Simulation summary

Q: What does r2SCAN meta-GGA give for a (100) film of CaPd2Sn (film thickness ~8 Å, plane indexed on the ordered lattice)?
A: The E_vac − EF is 3.36 eV.

Task: estimate the RS-DDH result for InGa3P2As2 [No. 115].
Answer: calculated width of the largest electronic gap close to EF 1.292 eV and calculated ε(lowest unoccupied) − ε(highest occupied) 1.292 eV

Task: estimate the GGA-PBEsol result for the (11-20) ZnHfN2 surface [No. 166] (6.6 Å thin film).
Answer: CBM depth below vacuum 2.84 eV

Q: What does rVV10 give for Bi substituting for As (3-fold site) in As2Te3 [P-1] (1 in 20)?
A: The energy of substitution is -0.41 eV.

Q: What does HISS+SOC give for RbKAlF5 [No. 47]?
A: The calculated width of the largest electronic gap close to EF is 9.585 eV and the calculated ε(lowest unoccupied) − ε(highest occupied) is 9.585 eV.

Q: What does MS-PBEl give for the (111) surface of TiRh3 [Pm-3m] (11.0 Å film) (remark: doubtful: it includes the strain energy of another functional's geometry)?
A: The surface energy γ is 2.37 J/m2.

Q: What does HSEsol give for Bi2SSeI2 [No. 6]?
A: The calculated bandgap energy is 1.94 eV.

Task: estimate the MACE-MPA-0+D3(BJ) (machine-learned potential) result for Bi6Se2S4Te3 [No. 8].
Answer: bulk elastic modulus 34 GPa

Task: estimate the HSE06 hybrid DFT result for the (11-20) YTlSeTe surface [No. 187] (4.2 Å thin film).
Answer: surface energy γ 0.35 J/m2

Task: estimate the rVV10 result for a sheet of SnSe [P21/m] (4 layers) (remark: doubtful: the cells may differ in a second way, such as a distortion that only some of them made, so their differences needn't come from the stated change).
Answer: energy of cleavage 0.49 J/m2

Task: estimate the r2SCAN meta-GGA result for the (100) ZrIrPtZn surface [No. 119] (6.1 Å thin film).
Answer: average nearest-neighbor distance 2.705 angstrom, film thickness (nucleus to nucleus) 4.621 angstrom and shortest nearest-neighbor distance 2.660 angstrom

Task: estimate the BEEF-vdW result for a Hf-on-vanadium substitution in V3W5 [No. 229] (sublattice concentration 1/12).
Answer: mean density of states in a window of roughly ±0.4 eV centred on EF 0.699 states/eV per atom

Task: estimate the GGA-PBEsol result for a Co-on-Ir substitution in Sc6IrTe2 [No. 157] (sublattice concentration 1/6).
Answer: energy of substitution 1.37 eV

Task: estimate the rev-vdW-DF2 result for AgNCO [No. 11].
Answer: optical absorption threshold at 10 per micron 2.857 eV, spectral reflectance at 589 nm 18.20 %, index of refraction n for 589 nm light 2.488, k at 589 nm 0.004, index of refraction n for 193 nm light 1.391 and k at 193 nm 1.340

Experiment gives AgFeS2 (I-42d) a band gap of 0.88 eV (nanostructure, optical measurements on nanowire ensembles).
Q: What does TM give for silver iron sulfide [No. 122]?
A: The calculated width of the largest electronic gap close to EF is 0.412 eV and the calculated ε(lowest unoccupied) − ε(highest occupied) is 0.412 eV.

Q: What does PET-OMat-S (machine-learned potential) give for the (100) Sr2Ag2Ge surface [No. 15] (9.8 Å thin film)?
A: The surface energy γ is 0.53 J/m2.

Task: estimate the HISS result for Rh2CoSe6 [No. 12].
Answer: calculated bandgap energy 0.00 eV

Task: estimate the optB88-vdW result for the (110) MgPt2Al surface [No. 123] (4.1 Å thin film).
Answer: E_vac − EF 4.38 eV

Task: estimate the WC result for the (101) Y3Pd2Al surface [No. 123] (9.9 Å thin film).
Answer: calculated bandgap energy 0.00 eV

Q: What does BEEF-vdW give for the (010) Au5Cu surface [No. 38] (8.5 Å thin film) (remark: doubtful: it includes the strain energy of another functional's geometry)?
A: The surface energy γ is 0.93 J/m2.

Task: estimate the HSE06 hybrid DFT result for a (101) film of La3Ta2N6 (~12 Å thick, outermost Ta replaced by Cr).
Answer: total magnetic moment per atom 0.13 μB per atom

Task: estimate the BEEF-vdW result for a F-on-O substitution in infinite-layer CaCuO2 (sublattice concentration 1/16).
Answer: mean density of states in a window of roughly ±0.4 eV centred on EF 0.165 states/eV per atom

Task: estimate the GGA-PBEsol result for Ta2Ge [No. 140].
Answer: mean density of states in a window of roughly ±0.4 eV centred on EF 0.600 states/eV per atom

Task: estimate the mBEEF result for a N-on-P substitution (site 3 of 4) in AlB3P4 [No. 160] (sublattice concentration 1/16) (remark: doubtful: it includes the strain energy of another functional's geometry).
Answer: energy of substitution -2.52 eV